DFT results

At the r2SCAN meta-GGA level, SnSi4 in #141 shows a bulk modulus of 82 GPa.
According to DFT (PBEsol), monoclinic ZrO2 in #14 (-4.5% uniaxial strain along [001]) has an average volume per atom of 11.3 Å3/atom. When unstrained ZrO2 (P21/c) is measured, the volume is 11.88 Å³/atom (diffraction).
According to r2SCAN meta-GGA, WSn2 in #70 has an enthalpy of formation of 0.27 eV per atom.
At the MS0 level, NaAgIn2Se4 in #39 (remark: doubtful: it includes the strain energy of another functional's geometry) shows an enthalpy of formation of -0.60 eV per atom.